Pt3Zn2 (space group R-3m); SevenNet-l3i5 (machine-learned potential); volume per atom 15.0 Å³ per atom
CoPd$_{8}$ (space group I4/mmm); PET-OMat-S (machine-learned potential); volume per atom 14.9 Å³ per atom
Zn$_{5}$SeTe$_{4}$ (space group I-4m2); PBEsol; volume per atom 26.7 Å³ per atom
GaAl$_{2}$PSb$_{2}$ (space group Imm2); MS-PBEl; volume per atom 26.5 Å³ per atom
Sr$_{4}$Pd$_{4}$Au$_{4}$As$_{4}$Bi$_{3}$Sb (space group I4mm); PBEsol; volume per atom 23.2 Å³ per atom
Ta4IrPdNi2Si8 (space group Cm); MACE-MPA-0 (machine-learned potential) (remark: doubtful: it relaxed to a cell whose proportions differ from the given one's by over 8%); volume per atom 14.6 Å³ per atom
Mg3InO (space group Pm-3m); r2SCAN+D3(BJ); volume per atom 16.1 Å³ per atom
Hf$_{4}$Ta$_{4}$Mn$_{7}$Ru (space group P-43m); r²SCAN; volume per atom 15.0 Å³ per atom
ScPd2Sn (space group P63/mmc); r²SCAN; volume per atom 18.5 Å³ per atom [experimental value: ScPd2Sn (Fm-3m): volume = 17.19 Å³/atom (diffraction)]
SrCaZn$_{2}$Sn$_{2}$ (space group C2/m); PBEsol; volume per atom 25.1 Å³ per atom
TiNiAl$_{6}$ (space group C2/m); PBEsol; volume per atom 14.8 Å³ per atom
BaAg2O2 (space group I41/amd); PBEsol; volume per atom 18.2 Å³ per atom
KNbO3 (space group R-3); PBEsol; volume per atom 14.9 Å³ per atom [experimental value: KNbO3 (P4mm): volume = 12.98 Å³/atom (diffraction)]
Zr$_{4}$Sn$_{2}$CN (space group P-3m1); r²SCAN; volume per atom 17.7 Å³ per atom
Ra$_{2}$SrCd$_{6}$As$_{6}$ (space group P-31m); HSE06; volume per atom 27.9 Å³ per atom
Hf$_{4}$Ta$_{4}$Te$_{3}$Se (space group I4mm); rVV10; volume per atom 23.2 Å³ per atom
LaRhPdSi2 (space group I-4m2); SevenNet-l3i5 (machine-learned potential); volume per atom 18.1 Å³ per atom
UNi3Pt2 (space group Imm2); MACE-MPA-0 (machine-learned potential); volume per atom 15.3 Å³ per atom
GaAl$_{3}$P$_{2}$Sb$_{2}$ (space group Cm); TM; volume per atom 24.2 Å³ per atom
CsK$_{3}$V$_{4}$N$_{8}$ (space group P-4m2); MACE-MPA-0 (machine-learned potential); volume per atom 17.9 Å³ per atom
Ti2Sn (space group P63/mmc); r²SCAN; volume per atom 18.2 Å³ per atom [experimental value: volume = 17.81 Å³/atom (diffraction)]
In$_{2}$Al$_{2}$GaP$_{4}$As (space group Imm2); PET-OMAD-S (machine-learned potential); volume per atom 22.7 Å³ per atom
MgZn2Ga2O6 (space group Cm); PBEsol; volume per atom 11.1 Å³ per atom
NbW$_{2}$ (space group P2$_{1}$/m); PET-OMAD-S (machine-learned potential); volume per atom 16.3 Å³ per atom